crystal; symmetry; case; lab value; functional; result
HfZrTiN3; Imm2; -1.6% uniaxial strain along [100]; -; DFT-r2SCAN; calculated energy gap 0.0 eV
Nb3Ga2; P4/mbm; -; volume 16.77 Å³/atom (diffraction); DFT-PBE; volume 17 Å³ per atom
orthorhombic Sc2HfMg; Pmm2, #25; P = 8 GPa; -; DFT-PBEsol; "lattice parameter along the a axis 3.016 Å; lattice parameter b 4.860 Å; lattice parameter c 5.496 Å; density 6.033 g cm⁻³; average distance from each atom to its closest neighbor 3.004 Å; mean bond length between the Sc site and its 12 nearest neighbours 3.056 Å"
monoclinic ordered W0.25Mo0.75O3; Pm, #6; +0.75% uniaxial deformation along [100]; -; vdW-DF-cx; electron effective mass 1.02 mₑ